Simulation summary

1. molybdenum chromium nitride Mo3CrN4 (space group C2/m), +0.5% uniaxial strain parallel to [0001]: DFT-HSE06 magnetization M 0.00 μB per atom
2. bcc tungsten: CHGNet 0.3.0 (machine-learned potential) volume per atom 16.2 A^3/atom [experiment: volume = 15.85 Å³/atom (diffraction)]
3. molybdenum rhenium sulfide MoReS4 (space group P-3m1): rev-vdW-DF2 volume per atom 17.6 A^3/atom
4. strontium gallium niobium oxide Sr2GaNbO6 (space group P4/mmm): MACE-MPA-0 (machine-learned potential) bulk modulus B0 147 GPa
5. intermetallic Co3NiTi2 (space group Amm2): SevenNet-l3i5 (machine-learned potential) (remark: doubtful: it relaxed to a cell whose proportions differ from the given one's by over 8%) min. optical phonon freq. at Γ (imag. as negative) 93.50 cm⁻¹
6. In3AlGa2S3Se3 (space group Cm): DFT-HSE06 calculated minimum direct band gap 1.676 eV
7. ruthenium nickel silicide RuNi3Si4 (space group Pm): DFT-PBE density 6.410 g/cm^3, nearest-neighbor distance averaged over all atoms 2.324 Å, unit cell dimension a 5.436 Å, b-axis lattice constant 3.078 Å, unit-cell parameter c 6.030 Å, interaxial angle β in the conventional cell 90.15 degrees
8. ordered Ga0.5Al0.5N (space group Pmn21), under biaxial strain of -3% in the (100) plane: PW91 me* 0.28 m0
9. Hf2SnS3Se3, 2D sheet, both in-plane lattice constants changed by -1.5%: DFT-PBEsol (remark: doubtful) electron affinity (EA) 5.68 eV
10. LaY3O6 (space group R3), +1.2% biaxial strain in the (0001) plane: PET-OMat-S (machine-learned potential) volume per atom 15.6 A^3/atom
11. SRO (SrRuO3) (space group I4/mcm), +2.4% uniaxial strain parallel to [100]: DFT-PBEsol volume per atom 12.0 A^3/atom [experiment: unstrained SrRuO3 (Pnma): volume = 12.08 Å³/atom (diffraction)]
12. ordered AlP0.875As0.125 (space group Cm): MACE-MPA-0+D3(BJ) (machine-learned potential) Hill-averaged shear modulus GH 42.87 GPa, VRH Young's modulus 112.7 GPa, VRH Poisson's ratio 0.315, HV (empirical estimate) 6.473 GPa, speed of sound (longitudinal, polycrystalline) 7.842 km s⁻¹, shear sound speed (polycrystalline) 4.076 km s⁻¹
13. TaPtS4, sheet: DFT-PBE unit cell dimension a 3.535 Å, b-axis lattice constant 6.051 Å, nearest-neighbor distance averaged over all atoms 2.438 Å, distance between the outermost atomic planes 2.827 Å, smallest first-neighbour distance of sulfur 2.433 Å, maximum distance from S to its first-shell neighbors 2.492 Å
14. ThCr2Si2-type BaRu2As2: PET-OMat-S (machine-learned potential) volume per atom 22.0 A^3/atom
15. silver indium iodide AgInI2, 2D sheet: HSE06@PBE calculated bandgap energy 2.76 eV
16. strontium hafnium titanium oxide Sr2HfTiO6 (space group I4/m), under biaxial strain of +3.6% in the (001) plane: DFT-PBEsol (remark: doubtful) direction-averaged hole mass mh (harmonic mean) 1.636 m0, strain energy 29.65 meV atom⁻¹
17. hafnium zirconium titanium oxide Hf2ZrTiO8 (space group P2): DFT-PBEsol (remark: doubtful) direction-averaged hole mass mh (harmonic mean) 2.808 m0
18. Mo3C (space group Pnma): DFT-PBEsol volume per atom 12.6 A^3/atom
19. YGaO3 (space group R-3c): DFT-PBE me* 0.49 m0
20. W2SSe3 (space group P3m1), -3.6% biaxial strain in the (0001) plane: GFN1-xTB (tight binding) (remark: doubtful: it relaxed to a cell whose proportions differ from the given one's by over 8%) direction-averaged hole mass mh (harmonic mean) 0.981 m0, strain energy 33.92 meV atom⁻¹, average of the two in-plane principal stresses (tension taken as positive) -8.822 GPa
21. titanium vanadium oxide TiVO4 (space group I-4m2), (110) plane strained biaxially by -3%, remaining dimensions unchanged: DFT (LDA) electronic DOS in a window of about ±0.2 eV centered on the Fermi energy 0.483 states/eV per atom, electron spin polarization in an energy window around EF 84.41 %, largest on-site spin moment 0.770 μB
22. cubic perovskite rubidium germanium bromide: TPSS volume per atom 34.5 A^3/atom [experiment: RbGeBr3 (Pna21): volume = 34.80 Å³/atom (diffraction)]
23. ScAlTe3 (space group P3m1): r2SCAN+SOC me* 0.59 m0
24. Hf2ZrTiSi4 (space group Pm): PET-MAD-S 1.6 (machine-learned potential) volume per atom 16.6 A^3/atom
25. Ag2In2GeS6 (space group Cc), under +1.12% shear between [010] and [001]: DFT-PBEsol direction-averaged hole mass mh (harmonic mean) 0.931 m0, strain energy 0.157 meV atom⁻¹, shear stress σs 0.232 GPa
26. nickel disilicide (NiSi2) (space group Fm-3m), -3% uniaxial strain parallel to [001]: DFT-PBE calculated bandgap energy 0.00 eV
27. cadmium scandium indium oxide CdScInO4 (space group R3m), uniaxial ε_[0001] = +3%, ε⊥ = 0: DFT-PBE me* 0.23 m0
28. trigonal tellurium, +3.6% uniaxial strain parallel to [0001]: rev-vdW-DF2 (remark: without LO-TO splitting) highest-frequency Γ mode without LO–TO splitting 116 cm⁻¹ [experiment: unstrained Te (trigonal, P3121): highest zone-centre phonon = 140 cm⁻¹ (300 K, Raman scattering)]
29. InBP2 (space group R3m): DFT-PBEsol (remark: without LO-TO splitting) highest-frequency Γ mode without LO–TO splitting 719 cm⁻¹
30. intermetallic TiCo2Al2 (space group I4/mmm), under biaxial strain of +1% in the (001) plane: DFT-PBE volume per atom 13.5 A^3/atom
31. tantalum niobium oxide TaNbO5 (space group Pm), +1% uniaxial strain parallel to [001]: DFT (LDA) (remark: doubtful) me* 0.66 m0
32. Cu3NbSe3S (space group R3m): DFT (LDA) me* 1.03 m0